DFT results

compound, space group, system, experiment, theory, remark, result
wurtzite GaN, P6_3mc, +1.5% (11-20) biaxial strain, "unstrained GaN (wurtzite, P63mc): band gap 3.39 eV (298 K)", HSE06@PBE, -, theoretical band gap 2.66 eV
hexagonal close-packed Pd, -, -, -, GGA-PBE, -, lowest optical phonon at the zone centre (negative if imaginary) 66.18 cm⁻¹
ordered PbSe0.75Te0.25, R-3m, -, -, GGA-PBEsol, doubtful, hole mass (harmonic mean over directions) 0.100 m_e
IrNi3GeSi3, Pm, -, -, SCAN, -, theoretical band gap 0.00 eV
TiAsCl, P3m1, "+3% biaxial strain parallel to (0001), zero out-of-plane strain", -, PBE+D3(BJ), without LO-TO splitting, highest zone-center phonon 310 cm⁻¹
AuCu2I3, P3m1, +2.4% uniaxial strain parallel to [11-20], -, PBE+D4, -, "hole mass (harmonic mean over directions) 0.318 m_e; energy relative to the unstrained cell 1.400 meV/atom; uniaxial stress, positive in tension 0.629 GPa"
NaMn4V3O12, Im-3, -, -, r2SCAN meta-GGA, -, magnetic moment 1.00 μB per atom
FeSi, F-43m, -, "FeSi (FeSi type, P213): formation enthalpy -19.2 kcal/mol", r2SCAN meta-GGA, doubtful, formation energy 0.88 eV per atom
Cd3Br4Cl2, P-1, -1.2% (100) biaxial strain, -, rev-vdW-DF2, -, "energy relative to the unstrained cell 1.878 meV/atom; mean in-plane stress, positive in tension -0.742 GPa"
Pd2NiSi6, Immm, -, -, GGA-PBEsol, -, density of states within about 0.2 eV of the Fermi level 0.292 states/eV per atom
ordered Cd0.5Zn0.5S, P3m1, "-3.6% [1-100] uniaxial strain, lateral dimensions fixed", -, HSE06@PBE, -, theoretical band gap 2.44 eV
Ge5C3, P-43m, -, -, GGA-PBEsol, without LO-TO splitting, highest zone-center phonon 599 cm⁻¹
Sn5Ge6Si3, R3m, -, -, GGA-PBEsol, -, formation energy 0.08 eV per atom
Li3Te4TaO12, P1, -, -, HSE06 hybrid DFT, -, theoretical band gap 4.23 eV
ZrNbSiGe, Pmm2, -, -, PET-OMat-S (machine-learned potential), -, volume 17.7 Å³ per atom
Janus SnSSe, P3m1, -1.5% (0001) biaxial strain, -, DFT-LDA, -, theoretical smallest direct gap 1.334 eV
YInN2, R-3m, -, -, GGA-PBE, without LO-TO splitting, highest zone-center phonon 528 cm⁻¹
ordered MgSe0.25Te0.75, P-4m2, -0.75% (100) biaxial strain, -, TPSS, -, volume 32.0 Å³ per atom
ordered Ta0.6Nb0.4C, C2/m, +1.2% (010) biaxial strain, -, GGA-PBEsol, -, longest distance from Ta to its first shell of neighbours 2.252 Å; strain normal to the (010) plane -0.747 %
AuAlBr4, R-3m, -, -, r2SCAN meta-GGA, -, density of states within about 0.2 eV of the Fermi level 0.869 states/eV per atom
Ba2HgZnO4, P4/mmm, -, -, GGA-PBE, -, formation energy -1.77 eV per atom
K3P, P6_3/mmc, lattice fixed to that of K3As, -, DFT-LDA, -, bulk modulus 14 GPa
orthorhombic SiSe2, Ibam, +3% biaxial strain in the (100) plane, unstrained SiSe2 (Ibam): volume 28.25 Å³/atom (diffraction), DFT-LDA, doubtful: it relaxed to a cell whose proportions differ from the given one's by over 8%, volume 26.4 Å³ per atom
ordered Ga0.5Al0.5P, R3m, -, -, DFT-LDA, -, volume 19.9 Å³ per atom
TiMo, Pm-3m, -, -, GGA-PBEsol, -, density of states within about 0.2 eV of the Fermi level 1.611 states/eV per atom; mean Fermi velocity 4.493 10⁵ m/s
MoVS4, -, "isolated sheet, +1.6% in-plane uniaxial strain perpendicular to the shortest lattice vector", -, GGA-PBEsol, -, work function 5.99 eV
Mg5HgSTe2Se3, Cm, -1.2% biaxial strain in the (100) plane, -, PET-MAD-S 1.6 (machine-learned potential), -, "energy relative to the unstrained cell 1.527 meV/atom; mean in-plane stress, positive in tension -0.727 GPa"
CrP, P6_3/mmc, -, -, DFT-LDA, -, density of states within about 0.2 eV of the Fermi level 0.637 states/eV per atom; mean Fermi velocity 3.454 10⁵ m/s
Ni2InSb, Pmn2_1, -3% uniaxial strain parallel to [001], -, GGA-PBEsol, -, lattice constant a 3.894 Å; lattice constant b 6.152 Å; lattice constant c 5.314 Å; density 9.236 g/cm³; mean distance to the nearest neighbour 2.568 Å; shortest distance from Sb to its first shell of neighbours 2.530 Å
BaTiS2H2, Pmm2, -, -, GGA-PBE, -, electron effective mass 0.54 electron masses
ordered InTe0.5Se0.5, -, "isolated sheet, -2% in-plane uniaxial strain perpendicular to the shortest lattice vector", -, GGA-PBEsol, doubtful, ionization energy 5.15 eV
hcp Ti, -, -, volume 17.66 Å³/atom (diffraction), GGA-PBEsol, -, volume 16.7 Å³ per atom